First-principles data

[the study of adsorption in HSE06+D4 (starting from r2SCAN's structures)] AgScHfSe4 (space group P4122), (110) surface, slab: large: adsorption energy of CO by HSE06+D4 = -0.81 eV
[DFT (r2SCAN)] WY₆O₁₂ (space group R-3): volume = 13.5 Å³ per atom [experiment: volume = 13.48 Å³/atom (diffraction)]
[r2SCAN+U with 1 eV on Co] VCoO₄ (space group Cmcm), element: O, u: Co 1: energy of a vacancy of O in a face = 0.91 eV
[DFT (r2SCAN)] SnZr (space group Cmcm): net moment = 0.00 μB per atom
[DFT (r2SCAN)] ReAuSr₂O₆ (space group P2₁/c): calculated band gap = 2.15 eV
[HSEsol] PdMg₃Ag₈Si₄Se₁₆ (space group P-4m2): energy of formation = -0.52 eV per atom
[r2SCAN+rVV10] Hg₃Ba₅O (space group P4/mmm): volume = 34.0 Å³ per atom
[DFT (r2SCAN)] Be₂Si₂SbAs₃ (space group C2): density = 4.31 g/cm³, energy above competing phases = 36 meV/atom, cohesive energy = 3.69 eV/atom
[hybrid DFT (HSE06)] RuMg₂Cl₆ (space group R-3): calculated band gap = 3.68 eV
[r2SCAN+rVV10] MgAgF₃ (space group Pnma): volume = 11.7 Å³ per atom
[PET-MAD, on structures that it relaxed and DFT didn't] Ni18SiSb17 (space group P-62m), (10-10) surface (remark: on (10−10), with the saddle 0.15 eV below the gas): barrier to splitting gaseous H2 by a learned potential, which relaxed the structures = 0.00 eV
[DFT (r2SCAN)] Au₂TiHf₂B₄ (space group Immm): shear modulus = 144 GPa, Young's modulus = 353 GPa
[DFT (r2SCAN)] AuBaSb (space group P6₃/mmc): volume = 31.3 Å³ per atom [experiment: volume = 30.26 Å³/atom (293 K, diffraction)]
[DFT (r2SCAN)] ZrScLa₂N₄ (space group P2/m): volume = 14.6 Å³ per atom
[r2SCANh] Ti₇Ba₃₁KPN₃₂ (space group P1): volume = 21.0 Å³ per atom
[r2SCAN+rVV10] Cu9Sn6Sb2 (space group P-3m1): density = 8.10 g/cm³, energy above competing phases = 52 meV/atom, cohesive energy = 3.70 eV/atom, states at Fermi level = 0.37 per eV per atom
[an optimally tuned hybrid with spin-orbit coupling] CaAl2Si2-type BaCd2As2 (space group P-3m1): calculated band gap = 0.87 eV [experiment: band gap = 0.73 eV (powder, photoluminescence)]
[DFT (r2SCAN)] BeTiGe (space group P6₃/mmc), (11-24) facet: surface energy = 1.76 J/m²
[r2SCAN+rVV10] LaC₆ (space group P6₃/mmc): volume = 11.1 Å³ per atom
[r2SCAN+rVV10] Hg₂MgSe₂S (space group Cmc2₁): volume = 26.7 Å³ per atom
[r2SCAN, initial state alone] AgCdBeAlS4 (space group I-4), element: Ag: mean initial-state estimate of the Ag 3d5/2 binding energy = 366.06 eV, range of the initial-state estimates of Ag 3d5/2 over the sites = 0.00 eV
[HSEsol] C49 titanium disilicide: volume = 13.7 Å³ per atom [experiment: TiSi2 (Fddd): volume = 14.14 Å³/atom (diffraction)]
[DFT (r2SCAN)] SrAu2SiS4 (space group I222): volume = 23.8 Å³ per atom
[DFT (r2SCAN)] Ag₃S₄O₁₆ (space group P-1): calculated band gap = 0.56 eV